Calculated properties

[G0W0 with spin-orbit coupling] orthorhombic Ba2ZnAs2 in Ibam, No. 72: calculated VBM–CBM gap = 1.32 eV
[DD-r²SCANH with spin-orbit coupling] tetragonal Ag2InAlTe4 in I-4, No. 82: calculated VBM–CBM gap = 1.45 eV
[HSE] triclinic Cs2Li2TiO4 in P-1, No. 2: calculated VBM–CBM gap = 5.70 eV
[HSE06+D3] TlTaSe3 in Pnma: calculated VBM–CBM gap = 0.48 eV
[HSE] monoclinic DySb3S6 in P21/m, No. 11 (remark: 4f levels left out): calculated VBM–CBM gap = 1.52 eV
[HSE] rhombohedral Rb3Ag3P2 in R-3m, No. 166: calculated VBM–CBM gap = 2.05 eV
[G0W0 with spin-orbit coupling] monoclinic BeGeSbP in Cc, No. 9: calculated VBM–CBM gap = 0.85 eV
[r²SCAN] orthorhombic BaPdZn3 in Imma, No. 74: calculated VBM–CBM gap = 0.00 eV
[HSE] O3-NaScO2: calculated VBM–CBM gap = 5.87 eV
[r²SCANh] orthorhombic SrNb2O6 in Pnma, No. 62: calculated VBM–CBM gap = 4.29 eV; vs experimental value: SrNb2O6 (P21/c): band gap = 4.18 eV (powder, UV-vis diffuse reflectance absorption edge)
[HSE] orthorhombic Cs2WO4 in Pnma, No. 62: calculated VBM–CBM gap = 6.17 eV
[HSE] monoclinic CsCuSe2 in P21/c, No. 14: calculated VBM–CBM gap = 1.88 eV